Simulation summary

Calculations on triclinic hafnium tin oxide (Hf₃SnO₈) (P-1, #2) with r2SCAN+rVV10 yield a formation energy of -3.3 eV atom⁻¹.
Calculations on KSrTa2O6 (P4/mmm) with r2SCAN+rVV10 yield a formation energy of -3.1 eV atom⁻¹.
With DFT (r2SCAN), we obtain for tetragonal As1 Cu1 Si1 Zr1 (P4/nmm, #129) a formation energy of -0.7 eV atom⁻¹.
Calculations on tetragonal ruthenium niobium oxide (RuNbO₄) (I4₁md, #109) with DFT (r2SCAN) yield a formation energy of -2.1 eV atom⁻¹.
With r2SCAN+rVV10, we obtain for monoclinic Al8 N1 Sb7 (C2, #5) a formation energy of -0.3 eV atom⁻¹.
Calculations on orthorhombic cesium bismuth copper sulfide (CsBi₂CuS₄) (Cmc2₁, #36) with r2SCAN+rVV10 yield a formation energy of -0.7 eV atom⁻¹.
With r2SCAN+rVV10, we obtain for monoclinic ordered Bi₂Se₀.₅S₂.₅ (P2₁/m, #11) a formation energy of -0.4 eV atom⁻¹.
Calculations on monoclinic Cu1 S3 Sb1 (P2₁/c, #14) with r2SCAN+rVV10 yield a formation energy of -0.1 eV atom⁻¹.
Calculations on orthorhombic Ge1 O4 Pb1 Sr1 (P2₁2₁2₁, #19) with r2SCAN+rVV10 yield a formation energy of -2.2 eV atom⁻¹.
Calculations on rhombohedral gadolinium silver telluride (GdAg₃Te₃) (R-3, #148) with r2SCAN+rVV10 yield a formation energy of -0.6 eV atom⁻¹.
Calculations on cubic indium gallium titanium nitride (In₇Ga₂₄TiN₃₂) (P-43m, #215) with r2SCANh yield a formation energy of -0.5 eV atom⁻¹.
With DFT (r2SCAN), we obtain for SrAl2Sb2O7 (R32) a formation energy of -2.5 eV atom⁻¹.
With DFT (r2SCAN), we obtain for orthorhombic cobalt nitride (Co₂N) (Pnnm, #58) a formation energy of 0.2 eV atom⁻¹.
Calculations on monoclinic cerium lead carbide (Ce₂PbC₂) (C2/c, #15) with r2SCANh yield a formation energy of -0.5 eV atom⁻¹.
Calculations on CoSc7Cl12 (R-3) with r2SCAN+rVV10 yield a formation energy of -2.1 eV atom⁻¹.
With DFT (r2SCAN), we obtain for monoclinic Co1 Lu7 O32 Y8 (Cm, #8) a formation energy of -3.0 eV atom⁻¹.
Calculations on trigonal sodium calcium tantalum oxide (NaCa₇Ta₃₂O₈₈) (P312, #149) with DFT (r2SCAN) yield a formation energy of -3.2 eV atom⁻¹.
With DFT (r2SCAN), we obtain for tetragonal intermetallic Gd₂Hg (I4/mmm, #139) a formation energy of -0.4 eV atom⁻¹.
Calculations on Ca5Sb2Te2 (Cmce) with r2SCANh yield a formation energy of -1.6 eV atom⁻¹.
With r2SCANh, we obtain for LuInO3 (P63cm) a formation energy of -2.8 eV atom⁻¹.
With DFT (r2SCAN), we obtain for low-temperature monoclinic BaBiO₃ (P2₁/c, #14) a formation energy of -2.0 eV atom⁻¹.
Calculations on rock-salt LaS (nonmagnetic calculation) with r2SCAN+rVV10 yield a formation energy of -2.5 eV atom⁻¹. Experiment gives LaS (Fm-3m) a formation enthalpy of -2.363 eV/atom (298 K).
Calculations on rock-salt LuS (Fm-3m) with r2SCAN+rVV10 yield a formation energy of -2.1 eV atom⁻¹. As measured, it has a formation enthalpy of -416.6 kJ/mol (powder, 298 K, Knudsen effusion mass spectrometry with Gibbs-Duhem integration).
With hybrid DFT (HSE06), we obtain for cubic sodium molybdenum oxide (Na₂MoO₄) (Fd-3m, #227) a formation energy of -2.1 eV atom⁻¹. Experimentally, Na2MoO4 (Fd-3m) has a formation enthalpy of -364 kcal/mol (298 K).
Calculations on Sc2InSe4 (C2/m) with DFT (r2SCAN) yield a formation energy of -1.5 eV atom⁻¹.
With DFT (r2SCAN), we obtain for Y7HfSi8O28 (P1) a formation energy of -3.4 eV atom⁻¹.
With DFT (r2SCAN), we obtain for Ca2Pt2Ag (Immm) a formation energy of -0.8 eV atom⁻¹.
Calculations on monoclinic sodium indium tungsten oxide (NaInW₂O₈) (P2/c, #13) with r2SCAN+rVV10 yield a formation energy of -2.3 eV atom⁻¹.
With optB86b-vdW, we obtain for rhombohedral potassium dysprosium telluride (KDyTe₂) (R-3m, #166) a formation energy of -1.4 eV atom⁻¹.
With DFT (r2SCAN), we obtain for tetragonal intermetallic Ce₂Pd₂Pb (P4/mbm, #127) a formation energy of -0.8 eV atom⁻¹.
With hybrid DFT (HSE06), we obtain for cubic lead zinc oxide (PbZn₂₆O₂₇) (F-43m, #216) a formation energy of -1.5 eV atom⁻¹.
Calculations on monoclinic niobium selenide (NbSe₂) (C2/m, #12) with r2SCAN+rVV10 yield a formation energy of -1.0 eV atom⁻¹.